With PBE, we obtain for the zirconium tantalum titanium silicide ZrTaTi2Si4 in Pmm2 (at 6 GPa) a density of states N(E) averaged over approximately E_F ± 0.2 eV of 0.519 states/eV per atom.
With r2SCAN, we obtain for the niobium platinum telluride NbPtTe4 in P2/m (at 3 GPa) a density of states N(E) averaged over approximately E_F ± 0.2 eV of 0.606 states/eV per atom.
Calculations on the cadmium magnesium oxide CdMg4O5 in I-4m2 (biaxially strained by +1.6% in the (001) plane, cell otherwise fixed) with r2SCAN yield an electron effective mass of 0.40 m₀.
Calculations on the Pr-Ni-In compound Pr5Ni6In11 in Cmmm with PBE yield a ΔH_f of -0.42 eV per atom.
With rev-vdW-DF2, we obtain for the tungsten phosphide WP2 in C2/m (uniaxial strain ∥ [010]: +1.6%) a calculated electronic band gap of 0.00 eV. When unstrained WP2 (Cmc21) is measured, the band gap is 0 eV (a metal, no gap).
Calculations on In7NP6 in Imm2 ([010], [001] shear strain component = +3.6%) with PBEsol yield an E_strain of 4.253 meV atom⁻¹ and a τ of 1.593 GPa.
Calculations on SnGeSi2O8 in Pmmm with rigid-ion Morse (force field) yield a polycrystalline shear modulus in the Voigt-Reuss-Hill approximation of 133.6 GPa and a Hill Young's modulus E_H of 345.3 GPa.
Calculations on the samarium yttrium iron phosphide Sm3YFe8P8 in P4/mmm with PBE yield a lattice parameter a of 3.832 Å and a c of 19.53 Å.